First-principles data

DD-RSH-CAM gives KZn2BSe3Cl2 [R32] a calculated minimum direct energy gap of 4.457 eV. GW (G0W0@PBEsol) predicts that Ga3Al2As3P2 [Cm] (shear strain of +1.5% between the [001] and [010] directions) has a calculated minimum direct energy gap of 1.965 eV. sX-LDA gives zinc-blende beryllium sulphide a calculated minimum direct energy gap of 6.497 eV. DFT (PBEsol) gives ordered AlP0.8As0.2 [I-4m2] (at 3 GPa) a calculated minimum direct energy gap of 1.440 eV. DFT (PBEsol) gives Sc3Y2GaN6 [P-6m2] a calculated minimum direct energy gap of 1.186 eV. LC-ωPBE gives In2AlAsSb2 [P3m1] (+2% biaxial strain in the (0001) plane) a calculated minimum direct energy gap of 4.510 eV, a strain energy per atom of 9.810 meV atom⁻¹ and a mean in-plane normal stress in the tension-positive convention of 2.637 GPa. mTASK gives SnSi7C8 [R3m] a calculated minimum direct energy gap of 3.017 eV. evGW@r2SCAN gives MgHg2Te3 [Cmc21] a calculated minimum direct energy gap of 1.221 eV. HSE06 hybrid DFT predicts that layered hexagonal MgMoN2 (biaxial ε∥ = +1.5%, (10-10) plane) has a calculated minimum direct energy gap of 2.362 eV, a strain energy per atom of 7.947 meV atom⁻¹ and a mean in-plane normal stress in the tension-positive convention of 8.702 GPa. PBE0 predicts that SrAg2Te2 [I4/mmm] has a calculated minimum direct energy gap of 1.972 eV. DD-RSH-CAM+SOC gives FrAu3S2 [P-3m1] (with the lattice vectors of FrAg3S2) a calculated minimum direct energy gap of 3.097 eV. HLE17 gives CdAt2 [P42/nmc] a calculated minimum direct energy gap of 2.083 eV. HISS+SOC predicts that Cd3SSe2 [C2/m] has a calculated minimum direct energy gap of 1.061 eV. GW (G0W0@r2SCAN) gives YAgS2 [P-421m] a calculated minimum direct energy gap of 2.302 eV. DFT-LDA predicts that CuCdGaS3 [Cm] (remark: doubtful: the gap is so narrow that the bands may be crossed or inverted) has a calculated minimum direct energy gap of 0.105 eV. revPBE0 predicts that PbMgSeTe [R3m] has a calculated minimum direct energy gap of 2.112 eV. r2SCAN meta-GGA predicts that Cu2CdGeSeTe3 [Cm] (biaxially strained by +1.5% in the (001) plane, cell otherwise fixed) (remark: doubtful: the gap is so narrow that the bands may be crossed or inverted) has a calculated minimum direct energy gap of 0.070 eV. HSE06 hybrid DFT gives MgBe7S5Se3 [P3m1] a calculated minimum direct energy gap of 4.436 eV and a hole eff. mass (directional harmonic avg.) of 0.551 m_0. HSE06 hybrid DFT gives CdGaSbSe [R3m] a calculated minimum direct energy gap of 1.005 eV. HISS+SOC predicts that K2ZnPbO4 [P2/m] (on the lattice of K2CdPbO4) has a calculated minimum direct energy gap of 3.314 eV. evGW0@r2SCAN predicts that CaClI [C2/m] (-3% uniaxial strain along [001]) has a calculated minimum direct energy gap of 7.103 eV. SOGGA11-X gives KNa2Au3SbP [R3m] (-0.8% biaxial strain in the (0001) plane) a calculated minimum direct energy gap of 2.312 eV. DD-RSH-CAM predicts that hexagonal boron nitride (uniaxial strain ∥ [11-20]: -0.5%) has a calculated minimum direct energy gap of 7.096 eV. When BN (hexagonal layered, P63/mmc) is measured, the smallest direct gap is 6.36 eV (film, 300 K, photocurrent excitation spectroscopy). r2SCAN+D4 predicts that CuZn2AlS4 [I-4] has a calculated minimum direct energy gap of 2.251 eV. AK13 gives ordered Sc0.2Al0.8N [I-4m2] (-2.25% axial strain along [100] at fixed cross-section) a calculated minimum direct energy gap of 3.606 eV. Experiment gives Sc0.2Al0.8N (alloy, P63mc) a band gap of 5.0 eV (film, absorption edge from spectroscopic ellipsometry). evGW0@r2SCAN predicts that bismuth telluride bromide (BiTeBr) [P21/m] has a calculated minimum direct energy gap of 2.326 eV. As measured, BiTeBr (P3m1) has a smallest direct gap of 0.5 eV (295 K, absorption edge). HSE06 hybrid DFT gives vacancy-ordered double perovskite Cs2HfBr6 [Fm-3m] a calculated minimum direct energy gap of 4.519 eV. DFT (PBEsol) gives indium(III) phosphate (InPO4) [C2221] a calculated minimum direct energy gap of 3.307 eV. optB88-vdW gives Y2ScInN4 [Cmmm] a calculated minimum direct energy gap of 0.853 eV. OFR2 predicts that ordered Ge0.1Si0.9 [R3m] has a calculated minimum direct energy gap of 1.533 eV. LC-ωPBE predicts that rutile titania has a calculated minimum direct energy gap of 8.774 eV. Experiment gives TiO2 (P42/mnm) a smallest direct gap of 3.2 eV (rutile). HSE12 predicts that MgBeZn2S4 [R3m] has a calculated minimum direct energy gap of 4.317 eV.